Computed values

When Tl2Ga2Se3Te in P3m1 is calculated with PBE+D3(BJ), the K0 is 29 GPa. When RhCo4Ni2 in R3m is calculated with PET-OMat-S (machine-learned potential), the cell volume per atom is 11.4 Å³ per atom. We ran PBE on Ca2BiNbO6 in P4/mmm and found that its formation energy is -2.09 eV/atom. When Eu2Cd6Zn11 in R-3m is calculated with PBE+U, the a-axis lattice constant is 9.755 Å and the length of lattice vector c is 13.60 Å. When In6Ga6TeS2Se9 in P31m (+1.2% biaxial strain in the (0001) plane) is calculated with HSE06@PBE, the calculated energy gap is 0.98 eV. When Au2BiInO4 in P-3m1 is calculated with r2SCAN, the effective mass of electrons is 0.47 m_0. When ZnPbZr2S6 in Pmm2 is calculated with PBEsol, the cell volume per atom is 26.1 Å³ per atom. We ran PBE on LaFeSb3 in Pbcm and found that its total magnetic moment per atom is 0.28 Bohr magnetons per atom. When white tin (Sn) is calculated with GFN1-xTB (tight binding), the cell volume per atom is 22.2 Å³ per atom. In experiments on it, the volume is 27.05 Å³/atom (diffraction). When Cd2LaTaN4 in I-4m2 (at 3 GPa) is calculated with PBEsol, the a-axis lattice constant is 4.516 Å, the length of lattice vector c is 10.76 Å, the crystal density is 9.096 g/cm3, the mean nearest-neighbour distance is 2.197 Å, the d_min(La–first shell) is 2.351 Å and the largest La–ligand distance in the first coordination shell is 2.631 Å. We ran rigid-ion Morse (force field) on Zn4SnSiO8 in F-43m and found that its cell volume per atom is 10.5 Å³ per atom. When ordered Al1.5Ga0.5O3 in R-3 (R-3 order with 29% unlike pairs) is calculated with LAK, the calculated energy gap is 6.02 eV. When Al1.5Ga0.5O3 (alloy, R-3c) is measured, the band gap is 7.88 eV (film, XPS energy-loss onset). When HfTi3Si4 in Pm (+2% biaxial strain in the (001) plane, other dimensions held) is calculated with PBEsol, the mean density of states in a window of roughly ±0.2 eV centred on EF is 0.304 states/eV per atom, the energy relative to the unstrained structure is 13.63 meV atom⁻¹ and the average in-plane stress (σxx + σyy)/2 (tensile > 0) is 6.928 GPa. We ran PBEsol on MoRu in P-3m1 and found that its formation energy is 0.18 eV/atom. When TiCuAl2 in Imm2 (+4.5% uniaxial strain along [010]) is calculated with EAM (force field) (remark: doubtful: it relaxed to a cell whose proportions differ from the given one's by over 8%), the energy relative to the unstrained structure is 11.32 meV atom⁻¹ and the uniaxial stress (tension positive) is 4.943 GPa. When SnF2 in P41212 (+1.6% uniaxial strain along [100], other dimensions held) is calculated with HSE06, the calculated direct band gap is 4.955 eV. When NaO in P63/mmc is calculated with MACE-MPA-0 (machine-learned potential), the cell volume per atom is 17.9 Å³ per atom. In the lab, NaO (P-62m) shows a volume of 12.48 Å³/atom (diffraction). When AuBiTe2 in P3m1 is calculated with LDA, the cell volume per atom is 34.8 Å³ per atom. We ran PBEsol on Cd7SnS4Se4 in Cmmm and found that its formation energy is -0.50 eV/atom. We ran GLLB-SC on MgSeO4 in Cmcm and found that its calculated energy gap is 5.65 eV. When TiWCu2 in P4/mmm is calculated with PET-OMat-S (machine-learned potential), the formation energy is 0.16 eV/atom. When cubic SrSnO3 (at 5 GPa) is calculated with PBE (remark: without LO-TO splitting), the highest phonon wavenumber at q = 0 (without LO–TO splitting) is 699 cm^-1. When SnCd2ZnO4 in P3m1 is calculated with PBEsol, the mean density of states in a window of roughly ±0.2 eV centred on EF is 0.132 states/eV per atom. When δ-NbN is calculated with PBEsol, the cell volume per atom is 10.4 Å³ per atom. When it is measured, the volume is 10.47 Å³/atom (diffraction).